First-principles data

crystal	symmetry	theory	remark	highest-frequency Γ mode without LO–TO splitting [1/cm]	measured
Sn3S2Br2	C2/m	r2SCAN+rVV10	without LO-TO splitting	266	-
Bi2LuS4Cl	C2/m	r2SCAN+rVV10	without LO-TO splitting	316	-
Al2WO6	P-31m	DFT (r2SCAN)	without LO-TO splitting	879	-
TaFrB2O6	Pmn21	DFT (r2SCAN)	without LO-TO splitting	1525	-
K4Li3Be3BF16	P3	r2SCAN+rVV10	without LO-TO splitting	1135	-
LiNaSO4	I-4	DFT (r2SCAN)	without LO-TO splitting	1104	-
Sr6HgRe12O48	P422	DFT (r2SCAN)	without LO-TO splitting	1022	-
NaSi2BO6	P43212	DFT (r2SCAN)	without LO-TO splitting	1218	-
MgCaLiSiN3	C2/m	DFT (r2SCAN)	without LO-TO splitting	937	-
Mo2WRb2O10	P212121	DFT (r2SCAN)	without LO-TO splitting	996	-
InS	R-3m	DFT (r2SCAN)	without LO-TO splitting	264	InS (Pnnm): highest zone-centre phonon 317.6 cm⁻¹ (single crystal, 300 K, Raman scattering)
La2Te2S	Cmc21	r2SCAN+rVV10	without LO-TO splitting	258	-